Calculated properties

Within GGA-PBEsol, AuIn<sub>3</sub>Sr<sub>4</sub>N<sub>4</sub> (space group I4mm) (under biaxial strain of -1.5% in the (001) plane) is found to have a theoretical band-gap energy of 0.00 eV. B19 TiPt (space group Pmma) was studied in r²SCAN, where its theoretical band-gap energy equals 0.00 eV. PdCsO<sub>6</sub>Br (space group P312) was studied in HSE, where its theoretical band-gap energy equals 3.25 eV. Within vdW-DF-cx, ordered Mg<sub>0.25</sub>Zn<sub>0.75</sub>S (space group P3m1) is found to have a theoretical band-gap energy of 2.34 eV. Measurements on Mg0.25Zn0.75S (alloy, P63mc) find a band gap of 3.95 eV (film, 300 K, optical transmission). Within GGA-PBEsol, hexagonal WC (space group P-6m2) (uniaxial strain ε = -1.2% along [1-100]) is found to have a theoretical band-gap energy of 0.00 eV. Experimentally, unstrained WC (P-6m2) has a band gap of 0 eV (a metal, no gap). Co<sub>5</sub>RuW<sub>2</sub> (space group Amm2) was studied in WC, where its theoretical band-gap energy equals 0.00 eV. Al<sub>2</sub>Ga<sub>4</sub>PSb<sub>5</sub> (space group P3m1) was studied in PBEsol0, where its theoretical band-gap energy equals 1.10 eV. In<sub>2</sub>Ca<sub>2</sub>SrAs<sub>4</sub> (space group P-1) (ordered P-1 structure) was studied in B3PW91, where its theoretical band-gap energy equals 1.17 eV. TaRuPb<sub>2</sub>O<sub>6</sub> (space group P4/mmm) (under biaxial strain of +2% in the (110) plane) was studied in r²SCAN+rVV10, where its theoretical band-gap energy equals 0.00 eV. Within EV93, Sn3Ge3Si2 (space group R3m) is found to have a theoretical band-gap energy of 0.00 eV. InLaCa<sub>2</sub>S<sub>4</sub> (space group P2/m) (under biaxial strain of -2.4% in the (001) plane) was studied in r²SCAN0, where its theoretical band-gap energy equals 1.02 eV. Within rev-vdW-DF2, ordered GaTe<sub>0.25</sub>Se<sub>0.75</sub> (space group Cm) (uniaxial [010] strain of +2.4%, laterally clamped) is found to have a theoretical band-gap energy of 0.31 eV.